Computed values

Crystal	Space group	Functional	Remark	E_f [eV/atom]	measured
Cu2PBr	P-6m2	DFT (LDA)	doubtful: it includes the strain energy of another functional's geometry	0.11	-
WHfTe4	P-6m2	rev-vdW-DF2	-	-0.32	-
Zr2SiN4	I-42d	PET-MAD-S 1.6 (machine-learned potential)	-	-1.58	-
Ti-Cu compound TiCu	R-3m	DFT-PBEsol	-	0.10	TiCu (P4/nmm): formation enthalpy -22.25 kJ/mol (calorimetry)
Zr2TiNiSi4	Pm	DFT (LDA)	doubtful: it includes the strain energy of another functional's geometry	-0.64	-
Fe2CoPd	P4/mmm	PET-OMat-S (machine-learned potential)	-	-0.02	-
In3AgSn	Cm	PET-OMat-S (machine-learned potential)	-	0.02	-
Li2ScTiRh4	R-3m	DFT-PBEsol	doubtful: it includes the strain energy of another functional's geometry	-0.57	-
Be-Cu compound BeCu2	Fd-3m	DFT-PBE	-	0.36	-
GeSi2N4	Pm	DFT-PBEsol	doubtful: it includes the strain energy of another functional's geometry	-0.81	-
HgGeF6	P4/mmm	r²SCAN+D3(BJ)	-	-1.93	-
hafnium zirconium iridium boride (HfZrIr6B)	P4mm	DFT (LDA)	doubtful: it includes the strain energy of another functional's geometry	-0.70	-
chromium manganese boride (CrMnB8)	P2/m	DFT (LDA)	doubtful: it includes the strain energy of another functional's geometry	-0.34	-
Ti2NbW3Al10	P4mm	PET-MAD-S 1.6 (machine-learned potential)	-	-0.25	-
Ru4N3	I4/mmm	DFT (LDA)	doubtful: it includes the strain energy of another functional's geometry	0.17	-
1T-niobium ditelluride	P-3m1	TPSS	doubtful: it includes the strain energy of another functional's geometry	-0.41	-
Pt-Sn compound PtSn4	Ccce	DFT-PBEsol	-	-0.33	-
hexagonal nickel selenide	P63/mmc	PW91	doubtful: it includes the strain energy of another functional's geometry	-0.23	NiSe (phase not stated): formation enthalpy -74.893 kJ/mol
Th-Au compound ThAu2	P6/mmm	DFT-PBEsol	-	-0.74	-
strontium niobium tin oxide (Sr2NbSnO6)	I4/m	DFT-PBEsol	-	-2.60	-
SnSi3Ge4	I-42m	DFT-PBEsol	-	0.04	-
RuCo3	R-3m	vdW-DF-cx	doubtful: it includes the strain energy of another functional's geometry	0.15	-
cobalt silver telluride (CoAgTe4)	P21/c	PET-OMat-S (machine-learned potential)	-	-0.11	-
Ti3Se5Te	P3m1	r²SCAN+D3(BJ)	-	-1.23	-
lutetium cobalt phosphide (Lu2Co12P7)	P-6	DFT-PBE	-	-0.82	-
YPbPI2	P-6m2	DFT (LDA)	doubtful: it includes the strain energy of another functional's geometry	-0.62	-
magnesium cadmium zinc selenide (MgCd2ZnSe4)	I-4	DFT-PBE	-	-0.80	-
SnGe8Si	Cm	PBEsol+D3(BJ)	-	0.03	-
indium gallium antimonide (In2GaSb3)	I-4m2	PBE+D3(BJ)	-	-0.05	-
vanadium ruthenium silicide (VRuSi)	F-43m	DFT-PBEsol	-	-0.24	-
lithium bifluoride (LiHF2)	R-3m	PBEsol+D3(BJ)	-	-2.37	formation enthalpy -225.22 kcal/mol, or -2.4416 eV/atom (298 K)
GaAl2PAs2	Imm2	PET-OMAD-S (machine-learned potential)	-	-0.42	-